Calculated properties

| compound | space group | system | method | remark | computed smallest direct band-gap energy E_g,dir [eV] | expt. |
|---|---|---|---|---|---|---|
| Pb₄(BO₃)₂(SO₄) | P2₁/c, No. 14 | at the r2SCAN geometry | HISS | - | 4.92 | band gap 4.03 eV (monoclinic) |
| beta-Cs₂SO₄ | - | - | r²SCAN0 | - | 8.28 | - |
| rock-salt RbH | Fm-3m | - | AM05 | - | 2.87 | optical gap 4.91 eV (at an unstated temperature, by optical transmission) |
| LiSrBO₃ | P2₁/c, No. 14 | - | HSE06+D3 | - | 6.75 | - |
| Ag₂VI₃O₁₁ | Pbca, No. 61 | - | HSE06, corrected for spin-orbit coupling | - | 2.69 | - |
| gamma-Si₃N₄ | Fd3̄m, No. 227 | at the r2SCAN geometry | G₀W₀@r²SCAN | - | 5.44 | band gap 4.85 eV (powder, soft X-ray emission and absorption) |
| Ruddlesden-Popper Ba₂ZrS₄ | - | using the r2SCAN-rVV10 relaxed structure | B3LYP | - | 1.96 | - |
| scheelite-type KIO₄ | - | - | PBE0 | - | 5.37 | - |
| LuFe₂O₄ | R3̄m, No. 166 | - | HSEsol | - | 1.46 | band gap 0.5 eV (optical spectroscopy) |
| InBr₃ | C2/m, No. 12 | - | BLYP | it relaxed far from the starting structure | 2.48 | - |
| Ba2ZnV2O8 | P21/c | on the r2SCAN structure | B3LYP | - | 5.43 | - |
| chalcopyrite LiInTe₂ | I4̄2d, No. 122 | using the r2SCAN-rVV10 relaxed structure | CAM-B3LYP | - | 4.73 | band gap 1.46 eV (chalcopyrite) |
| Ba2SmInSe5 | Cmc21 | on the r2SCAN+rVV10 structure | HISS | 4f levels left out | 2.33 | - |
| RbPSe₆ | Pca2₁, No. 29 | using the r2SCAN-rVV10 relaxed structure | B3LYP | it relaxed far from the starting structure | 3.04 | - |
| corundum-type Mg₄Ta₂O₉ | - | at the r2SCAN geometry | evGW0 | - | 7.30 | - |
| Na₂Zn₃(SeO₃)₄ | C2/c, No. 15 | - | AM05 | - | 3.76 | - |
| orthorhombic LiInS₂ | - | - | BEEF-vdW | - | 2.26 | band gap 3.57 eV (orthorhombic wurtzite-type (beta-NaFeO2 type), single crystal, 300 K, optical absorption edge) |
| NaInO₂ | R3̄m, No. 166 | at the r2SCAN geometry | G₀W₀@HSE06 | - | 4.76 | band gap 3.9 eV (powder) |
| rhombohedral CsGeBr3 | R3m | on the r2SCAN+rVV10 structure | QSGW | - | 2.70 | - |
| CsNbB₂O₆ | Pmn2₁, No. 31 | at the r2SCAN geometry | evGW0 | - | 6.52 | - |
| CsSc(SeO3)2 | Pnma | on the r2SCAN structure | DD-RSH-CAM with spin-orbit coupling | - | 7.86 | optical gap 5.2 eV (298 K, UV-vis diffuse reflectance) |
| cotunnite-type PbBr₂ | Pnma, No. 62 | - | HSE06+D3 | - | 4.18 | optical gap 3.97 eV (8 K, polarized reflectance) |
| Ag₂GeS₃ | Cmc2₁, No. 36 | - | HSEsol | - | 1.80 | smallest direct gap 2.13 eV (powder, UV-vis diffuse reflectance) |
| TlBiTe₂ | R3̄m, No. 166 | using the r2SCAN-rVV10 relaxed structure | DD-r²SCANH | - | 0.70 | - |